First-principles data

1. Al2 C2 Cr1 Nb3 [P3m1, No. 156]: DFT (r2SCAN) average DOS within approximately ±0.2 eV of the Fermi level 0.393 states/eV per atom
2. Co1 Pt1 W2 [Pmmm, No. 47]: DFT (r2SCAN) VRH Poisson's ratio 0.311, longitudinal wave speed cL in a polycrystal 4.928 km/s, speed of sound (shear waves, polycrystal) 2.582 km/s, elastic-constant Debye temperature TD 353.6 K
3. Al1 Fe2 Hf1 [Fm-3m, No. 225], -1% uniaxial strain along [110]: DFT (r2SCAN) cell volume per atom 14 Å3/atom
4. Ga5 Mn4 Ni1 [P4/mmm, No. 123]: DFT-PBEsol spectral reflectance at 589 nm 50.75 %, n(589 nm) 2.935, extinction coefficient k at 589 nm 2.890, n(193 nm) 1.701, extinction coefficient k at 193 nm 2.978
5. c-BN, -1% biaxial strain in the (111) plane: DFT-PBEsol cell volume per atom 6 Å3/atom [measured: unstrained BN (F-43m): volume = 5.91 Å³/atom (diffraction)]
6. Ag [Fm-3m]: SevenNet-0 (machine-learned potential) cell volume per atom 18 Å3/atom [measured: volume = 16.87 Å³/atom (diffraction)]
7. Bi1 Cu2 Mn1 Se4 [I-42m, No. 121]: DFT (r2SCAN) average DOS within approximately ±0.2 eV of the Fermi level 0.337 states/eV per atom, spin polarisation in the vicinity of the Fermi level 74.57 %, highest spin magnetic moment among all atomic sites 4.203 μB
8. delafossite PdCoO₂ [R-3m, No. 166], +4.5% shear strain between [1-100] and [0001]: PBEsol+DMFT long-time d-shell moment in the paramagnet (maximum over sites) 0.061 μB, largest instantaneous d-shell magnetic moment 1.034 μB, quasiparticle mass enhancement 1.228
9. Ba1 Na1 Sb1 Zn1 [F-43m, No. 216], on the lattice of NaBaHgSb: DFT (r2SCAN) electron effective mass 0.22 m_0
10. NbCuAl [Imma]: DFT-PBEsol lowest optical-branch frequency at the BZ center (negative for an imaginary mode) 113.9 cm⁻¹
11. C₈H₆Te₂ [P2₁/c, No. 14]: evGW@r²SCAN theoretical Eg 3.9 eV
12. Al1 Sc3 [Pm-3m, No. 221]: PET-OMat-S (machine-learned potential) cell volume per atom 22 Å3/atom
13. Ga4BP4Sb [R3m]: DFT (r2SCAN) enthalpy of formation -0.2 eV atom⁻¹
14. C₄H₄Br₂ [P-1, No. 2], on the lattice of C4H4I2: r²SCAN+D4 theoretical Eg 3.2 eV
15. Ag1 Au1 Cl5 [C2/m, No. 12]: SevenNet-0 (machine-learned potential) (remark: doubtful: it relaxed to a cell whose proportions differ from the given one's by over 8%) cell volume per atom 32 Å3/atom
16. Sr6In2O [Fm-3m], +1% uniaxial strain along [111]: MS-B86bl average DOS within approximately ±0.2 eV of the Fermi level 1.149 states/eV per atom